DFT results

Formula  Space group  System  experiment  Method  Remark  Result
monoclinic Al₂In₃P₃Sb₂  No. 8  -  -  HSE06  -  calculated largest gap near E_F 0.302 eV; calculated electronic gap between occupied and empty levels 0.302 eV
Cu2Sb-type MnAlGe  P4/nmm  -  -  r2SCAN  -  K_0 111 GPa
monoclinic W₄NbS₈Se₂  No. 8  -  -  r2SCAN+rVV10  -  average layer spacing d_avg 6.210 Å
rhombohedral PbRb₄Br₆  No. 167  In-for-Pb substitution (InPb), 1 out of 4  -  r2SCAN+rVV10  -  substitution energy 0.85 eV
orthorhombic Al₂SiO₅  No. 58  Cr-for-Si substitution (CrSi), 1 out of 4  -  mTASK  -  total magnetic moment per cell 1.997 Bohr magnetons; highest spin magnetic moment among all atomic sites 2.130 Bohr magnetons
orthorhombic SnCo₂Zr₂(100) surface  No. 65  d_slab = 7.7 Å  -  LDA  -  N(E) within ~0.2 eV of E_F 0.760 states/eV per atom
cubic ordered Li₂Te₀.₇₅S₀.₂₅  No. 221  -  -  LDA  -  electron effective mass 0.34 mₑ
VCoSi  R-3m  Mn substituting for Co (next to 2 Si and 6 V), 25% Mn  -  r2SCAN  -  unit-cell parameter a 3.720 Å; lattice parameter c 20.00 Å; average distance from the dopant site to its 8 nearest neighbors 2.378 Å; volume change per atom 0.080 %
MgLa2NbO6  R-3  N substituting for O, 1 in 18  -  PBEsol  -  N(E) within ~0.4 eV of E_F 0.435 states/eV per atom
tetragonal AgCu₃Ti₄Zr₄  No. 107  -  -  r2SCAN  -  formation enthalpy -0.04 eV/atom
delafossite CuInO2  R-3m  Na substituting for Cu, 1 in 13  -  HSE06  -  calculated largest gap near E_F 1.732 eV; calculated electronic gap between occupied and empty levels 1.732 eV
Au2CuSn4  C2/m  (001) surface, 17.6 Å film  -  r2SCAN+D3(BJ)-ATM  -  N(E) within ~0.2 eV of E_F 0.372 states/eV per atom
half-Heusler IrNbGe  -  neutral Nb vacancy defect (VNb), supercell size: 24 atoms, reference: pure elements  -  PBEsol  -  E_form 4.52 eV
Ag2BiO3  Pnn2  -  optical gap 1.25 eV (roughly, at an unstated temperature, by spectroscopic ellipsometry, on a polycrystal)  GW (G0W0@r2SCAN)  doubtful  calculated largest gap near E_F 1.528 eV
orthorhombic PdCrAs(010) surface  No. 62  d_slab = 5.7 Å  -  mBEEF  -  N(E) within ~0.2 eV of E_F 0.634 states/eV per atom; degree of spin polarisation around E_F 4.76 %; highest spin magnetic moment among all atomic sites 3.832 Bohr magnetons
Ni3Fe  P63/mmc  (0001) surface, 4.0 Å film  -  HSE06  -  highest spin magnetic moment among all atomic sites 3.504 Bohr magnetons